ordered Hf₀.₅Ti₁.₅Si [#164] by DFT-PBEsol => calculated density 6.775 g cm⁻³, avg. NN distance rNN 2.615 angstrom, unit-cell parameter a 4.444 angstrom, lattice constant c 5.420 angstrom, mean Si-site bond distance (CN = 11) 2.775 angstrom
Pb4ZnS2Te3 [R3m] by PBE0 => volume per atom 37.9 Å³ per atom
Cu₃In [#194] by DFT-r2SCAN => E_f -0.01 eV atom⁻¹
tetragonal BaO₃Pb by AM05 => volume per atom 15.9 Å³ per atom [experiment: BaO3Pb (C2/m): volume 15.47 Å³/atom (diffraction)]
ZrTi2N [Cmmm], on the lattice of ZrTi2O by DFT-HSE06 => D(E) averaged from about 0.2 eV below to about 0.2 eV above EF 0.287 states/eV per atom, Fermi velocity averaged over the Fermi surface 5.081 10⁵ m/s
K2InH5 [P4/mmm] by PET-MAD-S 1.6+D3(BJ) (machine-learned potential) => volume per atom 17.2 Å³ per atom
BrSbSe [#160] by HSE06+D3(BJ) => calculated Eg 1.28 eV [experiment: BrSbSe (Pnma): band gap 1.92 eV (single crystal, photoconductivity spectrum)]
O₇Sb₂Zn₂ [#12] by MACE-MPA-0 (machine-learned potential) => bulk modulus K 75 GPa